[HSE06] thenardite-type cadmium orthosilicate, (001) surface plane, 14.8 Å film: ionization potential = 7.7 eV
[HSE12+SOC] Al3InP2As2 (#160), (11-20) surface plane, 8.0 Å film: ionization potential = 6.1 eV
[HISS] AlBaSiF (#129), (100) surface plane, 12.6 Å film: ionization potential = 3.5 eV
[HISS] Ga4InAsSb4 (#8), (010) surface plane, 4.3 Å film: ionization potential = 5.5 eV
[HISS] dicopper tin trisulfide (#43), (010) surface plane, 5.7 Å film: ionization potential = 5.9 eV [measured: Cu2SnS3 (Cc): ionisation energy 5.18 eV (powder, photoemission yield spectroscopy)]
[LDA] PdPtSe4 (#12), 2D sheet, 1 layer: ionization potential = 5.7 eV
[r²SCAN+D3(BJ)-ATM+SOC] ZnMg2S2Se (#36), (110) surface plane, 12.0 Å film: ionization potential = 6.6 eV
[HSE12s] BeNaP (#187), (11-20) surface plane, 14.6 Å film: ionization potential = 4.3 eV
[r2SCAN] ThCs2Cl6 (#225), (111) surface plane, 12.3 Å film: ionization potential = 7.4 eV
[PBEsol] Sb6S4Te5, 2D sheet (remark: doubtful): ionization potential = 5.1 eV
[PBEsol] SnAg2BeS4 (#82), (100) surface plane, 11.3 Å film: ionization potential = 5.4 eV
[HSE06] Pb3SeTe2 (#129), (001) surface plane, 18.8 Å film: ionization potential = 4.7 eV
[GAM] InSbSe (#6), 2D sheet, 1 layer (remark: doubtful): ionization potential = 5.1 eV
[PBEsol] ZnHg2CdS4 (#156), (11-20) surface plane, 6.1 Å film: ionization potential = 5.9 eV
[BLYP+D3] Cd4S3Te (R3m), (11-20) surface, 6.3 Å film: ionization potential = 5.2 eV
[PBEsol] PdRbCsS2 (#44), (100) surface plane, 11.0 Å film: ionization potential = 2.6 eV